Task: estimate the r²SCAN result for L12 Ni3Co (space group Pm-3m).
Answer: lowest optical phonon at the zone centre (negative if imaginary) 214.8 cm⁻¹

Q: What does rVV10 give for La4TeSe3S2 (space group Pm)?
A: The volume is 33.2 Å³ per atom.

In the lab, unstrained CrB2 (hexagonal C32 (AlB2-type), P6/mmm) shows an ordered moment of 0.5 μB (single crystal, for Cr, neutron scattering).
Task: estimate the MS-B86bl result for AlB2-type CrB2 (space group P6/mmm) (+0.75% shear strain between [1-100] and [11-20]).
Answer: density of states within about 0.2 eV of the Fermi level 0.442 states/eV per atom, mean Fermi velocity 3.280 10⁵ m/s, spin polarisation near the Fermi level 61.27 %, largest spin moment on one atom 2.000 μB, energy relative to the unstrained cell 0.319 meV/atom and shear stress 1.683 GPa

Q: What does PBEsol+U give for CdMgZnTe3 (space group Cc)?
A: The hole mass (harmonic mean over directions) is 0.247 m_e.